Calculated properties

Formula & Symmetry & Case & Functional & Calculated electronic band gap [eV] & expt. \\
\hline
C5H5BrNO4Re & P-1 & at 3 GPa & r2SCAN+D3(BJ) & 3.1 & - \\
ilmenite-type VCuO3 & R-3, no. 148 & - & HSE06 hybrid DFT & 1.4 & - \\
Co-Pt-Cu compound Co3PtCu4 & P2/m, no. 10 & - & r2SCAN meta-GGA & 0.0 & - \\
BeO & P42/mnm & +0.5% biaxial strain in the (001) plane & GW (G0W0 from PBEsol) & 9.9 & unstrained BeO (wurtzite, P63mc): band gap 10.6 eV \\
C16H10O4S10 & P-1, no. 2 & - & rev-vdW-DF2 & 0.6 & - \\
TeS & P63mc, no. 186 & - & TM & 0.0 & - \\
ordered Cr4In0.5Ga0.5 & P4/m, no. 83 & +1.5% [110]/[001] shear strain & PBEsol+DMFT & 0.0 & - \\
NiAgPd2In2 & P3m1 & +2% biaxial strain in the (11-20) plane & HSE06 hybrid DFT & 0.0 & - \\
Li6Ba4TaNbN8 & C2 & - & LC-ωPBE & 8.6 & - \\
GaAlIn2P2As2 & P1, no. 1 & - & B3LYP & 1.6 & - \\
Ga4In3P5As2 & R3m & +3% biaxial strain in the (0001) plane, other dimensions held & HSE06 hybrid DFT & 0.8 & - \\
In2Se5 (indium selenide) & Cc, no. 9 & uniaxial [100] strain of -1% & r2SCANh & 2.0 & - \\
Hf4CN2 & P1, no. 1 & P1 ordered phase, 25% dissimilar pairs & optPBE-vdW & 0.0 & - \\
Mn-Co-Pt-Ni compound MnCo3Pt2Ni2 & P-4m2, no. 115 & under 4 GPa & HSE06 hybrid DFT & 0.0 & - \\
Fe2PtPdNi4 & Pmm2 & - & optB88-vdW+SOC & 0.0 & - \\
BaCaCu8As4 (barium calcium copper arsenide) & C2/m, no. 12 & - & HSE06 hybrid DFT & 0.0 & - \\